Computed values

| formula | space group | functional | result | measured |
|---|---|---|---|---|
| anosovite-type Ta3N5 | - | r²SCAN | atomic volume 13 A^3/atom | volume 12.82 Å³/atom (diffraction) |
| NaNbO3 | R-3c | r²SCAN+rVV10 | total magnetic moment per atom 0.0 μB/atom | - |
| orthorhombic ZnFe4B4 | Immm, no. 71 | r²SCAN, quasi-harmonic to first order | direction-averaged linear expansion coefficient α_L(300 K) computed with the r2SCAN functional 8.7 ×10⁻⁶ K⁻¹; mean α_L (r²SCAN, 300–1000 K) 10.2 ×10⁻⁶ K⁻¹; mode-averaged Grüneisen parameter at 300 K calculated with the r²SCAN functional 1.53; thermal pressure coefficient αK_T at 300 K calculated with r²SCAN 5.42 MPa/K | - |
| LiCu3N | Pm-3m | r²SCAN | D_calc 6.12 g/cm^3; energy relative to competing phases 289 meV atom⁻¹; cohesive energy 3.48 eV/atom; density of states at the Fermi energy 0.28 per eV per atom | - |